Ru₂Ge₃ (P-4c2, #116) / a fit to the RPA's screening (on r²SCAN's bands) / inverse screening length: 1.44 Å⁻¹
TcSc₂Ge₂ (P4/mbm, #127) / anisotropic Eliashberg theory in r²SCAN / T_c (anisotropic Eliashberg, r2SCAN, any SOC correction included): 2.8 K
Mo2S3 (P21/m) / r²SCAN / shear modulus: 65 GPa / elastic modulus (E): 162 GPa
Ga₄HgAs₄S (R3m, #160) / r²SCAN+rVV10 / density ρ: 5.85 g/cm^3 / E_hull (compound itself excluded from the hull): 17 meV/atom / cohesive energy of the solid: 3.23 eV per atom
ScMnBi₂O₆(110) surface (P2₁/c, #14) / r²SCAN (remark: perhaps lowered by a distortion) / surface energy σ: 0.70 J/m²
Ba3SbBO3 (P63/mmc), (11-24) surface / r²SCAN+rVV10 / surface energy σ: 0.80 J/m²
CoNdSi₂ (Cmcm, #63) / r²SCAN / heat of formation: -0.71 eV per atom
SnPbTe₂(10-14) surface (R-3m, #166) / r²SCAN+rVV10 / surface energy σ: 0.34 J/m²
TiCuSiAs (P4/nmm) / Meep, on r²SCAN / wire grid polarizer contrast ratio at 365 nm: 37.3 dB / wire-grid transmittance T at λ = 365 nm: 64 %
PrB3O6 (C2/c), (010) surface / r²SCAN+rVV10 / surface energy σ: 0.86 J/m²
In₅CuSe₄S₄(001) surface (P-42m, #111) / r²SCAN / VBM depth below vacuum: 6.32 eV
ZnZr₂(001) surface (I4/mmm, #139) / r²SCAN / electron work function: 4.04 eV
PdK₂P₂ (Cmcm, #63) / HSE06 / calculated band gap: 1.78 eV
hexagonal Pd₂Ge (P-62m, #189) / r²SCAN / K_0: 168 GPa
L12 Pd₃Fe / r²SCAN / K_0: 187 GPa [measured: bulk modulus = 188 GPa (atomically ordered cubic (Cu3Au type), single crystal, high-pressure single-crystal neutron diffraction)]
Mg₂Li₂Si₅O₁₃ (P-1, #2) / r²SCAN / net spin moment: 0.00 μB per atom
NiCo2S4 (Fd-3m) / r²SCAN / average volume per atom: 14.4 Å^3/atom
TaSb₃O₇ (P1, #1) / r²SCAN / optical dielectric constant calculated with r2SCAN: 5.25
defect chalcopyrite HgIn2Te4 (I-4) / HSE06 with spin-orbit coupling where it matters, over all directions / conduction-band effective mass: 0.11 m_e
BaCdO2 (Pnma) / r²SCAN+rVV10 / heat of formation: -2.12 eV per atom
TiSnB₂O₆ (R-3, #148) / r²SCAN / net spin moment: 0.00 μB per atom
Th₃PN₃ (R-3, #148) / r²SCAN / density ρ: 8.62 g/cm^3 / E_hull (compound itself excluded from the hull): 22 meV/atom / cohesive energy of the solid: 6.91 eV per atom
Bi₄SeS₂ (R-3m, #166), gap: HSE06, wavelength: 193, period: 100, width: 30, height: 150 / r²SCAN, with independent particles / film refractive index at 193 nm: 0.78 / extinction coefficient k of the film at 193 nm: 1.52
Cu₂BaO₂ (I4₁/amd, #141) / PBE0 (remark: without LO-TO splitting) / highest Γ-point phonon frequency: 609 1/cm
AgSbTe₂(01-12) surface (R-3m, #166) / r²SCAN / surface energy σ: 0.23 J/m²
B2 YCd (Pm-3m) / isotropic Eliashberg theory in PBEsol / isotropic Eliashberg T_c: 0.2 K
HfSc₂Se₄ (Cmmm, #65) / r²SCAN / electrical resistivity of a square nanowire 8 nm wide at 300 K (r2SCAN): 58.6 micro-ohm cm
Y₃Te₂Se₂ (C2/m, #12) / Ziman's formula (on r²SCAN's electron-phonon coupling, with PBEsol's spin-orbit correction) / r2SCAN phonon-limited temperature coefficient of resistivity α at 300 K with any correction for spin-orbit coupling: 0.353 % per K
MgHfN2 (I41/amd) / r²SCAN / shear modulus: 158 GPa / elastic modulus (E): 377 GPa
V₂Bi₂₄O₄₁ (P222, #16) / GGA-PBEsol / highest longitudinal piezoelectric stress constant: 0.42 C/m² / maximum longitudinal piezoelectric strain coefficient: 9.4 pC/N / maximum longitudinal piezoelectric voltage coefficient: 28.5 mV m/N / largest shear component of the piezoelectric tensor d_ij: 30.2 pC/N / hydrostatic charge constant (d_h): 0.0 pC/N / maximum thickness-extensional electromechanical coupling k_t²: 0.6 %
Zr5Ge3 (P63/mcm) / phonons alone in PBEsol, at 300 K / 300 K mean free path of conduction electrons: 6.8 nm
MgAg₂GeSe₄ (I-4, #82) / r²SCAN+rVV10 / K_0: 53 GPa